* Al8As7Sb in C2, Zn substituting for Al (site 2 of 4), 1 in 16: LDA (remark: doubtful: it includes the strain energy of another functional's geometry) substitutional energy 1.21 eV
* LuSbO3 in R-3: HSE06@PBE calculated band gap Eg 4.11 eV
* tetragonal HfO8Ti3 in I-42m: r2SCAN calculated band gap Eg 2.93 eV
* rhombohedral Hf3La4O14Ti in R-3m: r2SCAN (remark: doubtful: it includes the strain energy of another functional's geometry) enthalpy of formation -3.87 eV per atom
* orthorhombic SiTi in Cmmm: PBEsol (remark: doubtful: it includes the strain energy of another functional's geometry) enthalpy of formation -0.63 eV per atom; vs observed: SiTi (orthorhombic, Pnma): formation enthalpy -39.2 kcal/mol
* cuprite-type Ag2O, (111) surface, slab thickness = 11.1 Å: HSE06 EA 4.30 eV
* rocksalt NSc: PBE enthalpy of formation -1.92 eV per atom; vs observed: formation enthalpy -284.5 kJ/mol (single crystal, 298 K)
* HfSnS4 in P3m1, In substituting for Hf, 1 in 4: rev-vdW-DF2 substitutional energy 4.67 eV
* BiInSe3, neutral In vacancy in a sheet, 35-atom cell, from the pure elements: MACE-MPA-0 (machine-learned potential) ΔEf 3.09 eV
* molybdomenite (O3PbSe), isolated sheet, number of layers: 1: r2SCAN+rVV10 cleavage energy Ecl 0.72 J/m2
* monoclinic GaIn3N4 in Cm, (010) surface, slab thickness = 6.9 Å: PBEsol EA 4.79 eV
* rhombohedral AsBrMg2 in R3m: PET-MAD-S 1.6+D3(BJ) (machine-learned potential) compression modulus 32 GPa
* tetragonal AsIn5P4 in I-4m2, (100) surface, slab thickness = 8.5 Å: LDA ionisation energy 5.28 eV
* HfZrSi2 in Pmn21, neutral Hf vacancy, 32-atom cell, from the pure elements: PET-MAD-S 1.6 (machine-learned potential) ΔEf 3.45 eV
* orthorhombic tridymite (O2Si) in C2221: PBE mean atomic volume 15.7 Å3/atom; vs observed: volume 15.08 Å³/atom (diffraction)
* cubic CrF6KRb2 in Fm-3m: HSE06 magnetization M 0.30 μB/atom
* trigonal S3SeWZr in P3m1, neutral S-on-Se antisite (S_Se), calculated in a cell of 24 atoms: GFN1-xTB (tight binding) (remark: doubtful: it relaxed to a cell whose proportions differ from the given one's by over 8%) density of electronic states g(E) within roughly 0.4 eV on either side of the Fermi level 0.345 states/eV per atom
* rhombohedral Al4C5Zr2 in R-3m: PBEsol density of electronic states g(E) within roughly 0.4 eV on either side of the Fermi level 0.172 states/eV per atom
* LaGa2 in Cmmm, neutral Ga vacancy, under -2.4% of biaxial strain in the (11-20) plane, 24-atom cell: PBEsol mean outward displacement of first-shell atoms from the defect site -0.061 angstrom, maximum change in position of a host atom 0.098 angstrom
* hexagonal CInMgZr in P-6m2, O at the C position (O_C), sublattice concentration 1/8: LDA (remark: doubtful: the cell isn't fully relaxed) substitutional energy -4.75 eV
* tetragonal AuTl2 in I4/mcm, neutral C interstitial (C_i), calculated in a cell of 24 atoms: r2SCAN maximum change in position of a host atom 0.508 angstrom
* rocksalt CaTe, (110) surface, slab thickness = 8.9 Å: PBEsol EA 2.90 eV; vs observed: CaTe (Fm-3m): electron affinity 3.53 eV (temperature dependence of conductivity and thermionic emission)
* monoclinic InN5Sc4 in C2/m, C at the N position (C_N) (next to 6 Sc), sublattice concentration 1/15: PBEsol lattice constant a 10.55 angstrom, lattice parameter b 3.202 angstrom, unit-cell parameter c 7.814 angstrom, average distance from the dopant site to its 6 nearest neighbors 2.272 angstrom, relative change in mean atomic volume 0.743 %
* Pt4S3Se3Te2 in Pm: PBE density of electronic states g(E) within roughly 0.4 eV on either side of the Fermi level 0.210 states/eV per atom
* tetragonal Ag2AlSbSr in I4mm, (100) surface, slab thickness = 8.9 Å: PBE calculated band gap Eg 0.00 eV
* ilmenite-type LiNbO3: PBEsol single-crystal elastic constant C44 26.30 GPa
* orthorhombic Cd2MgS3 in Imm2, (010) surface, slab thickness = 12.2 Å: HSE06@PBE calculated band gap Eg 2.94 eV
* SnSi3 in R3m, (11-20) surface, 8.1 Å film, hydrogen-capped: PBEsol ionisation energy 4.67 eV
* orthorhombic Al2Mg in Cmcm, (100) surface, slab thickness = 6.2 Å: PBE surface energy σ 0.89 J/m2
* tetragonal Al6TiW in P4/mmm, Sc at the Ti position (Sc_Ti), sublattice concentration 1/4: MACE-MPA-0 (machine-learned potential) substitutional energy 0.36 eV
* RuO2 in P42/mnm, (001) surface, 7.7 Å film: PBEsol surface energy σ 2.02 J/m2
* Li8SO3 in Pm-3m: r2SCAN max. Γ phonon freq. (computed cell) 749.0 cm^-1